## Ta3Ru2W (space group P4/mmm)
DFT (PBEsol) results
bulk modulus: 269 GPa

## ScB2C2 (space group P4/mbm)
PET-OMAD-S (machine-learned potential) results
bulk modulus: 189 GPa

## cubic AlP
DFT (PBEsol) results
bulk modulus: 87 GPa
measured: bulk modulus = 95 GPa

## Ga2AlP2Sb (space group P3m1)
DFT (LDA) results
bulk modulus: 75 GPa

## full-Heusler NbFe2Al (space group Fm-3m)
DFT (PBEsol) results
bulk modulus: 229 GPa

## Cu3AgBr4 (space group Pm-3m)
PET-OMAD-S (machine-learned potential) results
bulk modulus: 66 GPa

## LaSn2Pb (space group P4/mmm)
DFT (PBEsol) results
bulk modulus: 60 GPa

## Zr3MoAl2N2 (space group P3m1)
MACE-MPA-0 (machine-learned potential) results
bulk modulus: 137 GPa

## TaP (space group I41md), pressure: 2 GPa
PET-OMAD-S (machine-learned potential) results
bulk modulus: 210 GPa
measured: TaP (I41md) at ambient pressure: bulk modulus = 225 GPa (synchrotron XRD in a diamond anvil cell)

## Si, pressure: 6 GPa
PET-OMAD-S (machine-learned potential) results
bulk modulus: 113 GPa
measured: Si (Fd-3m) at ambient pressure: bulk modulus = 99.2 GPa

## ZnSe, pressure: 3 GPa
PET-OMAD-S (machine-learned potential) results
bulk modulus: 76 GPa
measured: ZnSe (F-43m) at ambient pressure: bulk modulus = 62.4 GPa

## YAu (space group Pm-3m), at the lattice parameters of YCu
PET-OMAD-S (machine-learned potential) results
bulk modulus: 143 GPa

## Li2RhGa (space group F-43m)
PET-OMAD-S (machine-learned potential) results
bulk modulus: 89 GPa

## TiSiC2 (space group P3m1)
DFT (PBEsol) results
bulk modulus: 180 GPa

## ordered Cd0.5Zn0.5S (space group P-4m2)
PET-OMAD-S (machine-learned potential) results
bulk modulus: 67 GPa

## ordered Zn0.75Cd0.25O (space group Pm-3m)
PET-OMAD-S (machine-learned potential) results
bulk modulus: 173 GPa

## TlSbO3 (space group R-3)
DFT (PBEsol) results
bulk modulus: 33 GPa

## half-Heusler TiNiSi
PET-OMAD-S (machine-learned potential) results
bulk modulus: 154 GPa

## L12 ScGa3
PET-OMAD-S (machine-learned potential) results
bulk modulus: 78 GPa

## Nowotny–Juza LiCdAs
DFT (PBEsol) results
bulk modulus: 53 GPa

## Sc2NiPd (space group Fm-3m)
PET-OMAD-S (machine-learned potential) results
bulk modulus: 112 GPa

## Ag
PET-OMAD-S (machine-learned potential) results
bulk modulus: 112 GPa
measured: bulk modulus = 103.6 GPa (fcc, 298 K)

## Ru5Ir (space group R32)
SevenNet-l3i5 (machine-learned potential) results
bulk modulus: 317 GPa

## rock-salt CsH (space group Fm-3m)
DFT (PBE) results
bulk modulus: 9 GPa
measured: bulk modulus = 8 GPa (powder, high-pressure X-ray diffraction)